DFT results

Crystal & Space group & System & expt. & Theory & Result \\
\hline
SrSnZr₂O₆ & R3 & under an applied pressure of 16 GPa & - & HSE06+BSE & ground-state direct-exciton binding energy 0.425 eV; spectral position of the lowest-energy bright exciton 3.350 eV; n(589 nm) with excitonic effects 2.432 \\
YCl₃ & P6₃/m & - & YCl3 (C2/m): volume = 31.05 Å³/atom (diffraction) & DFT (PBEsol) & mean atomic volume 23.0 Å3/atom \\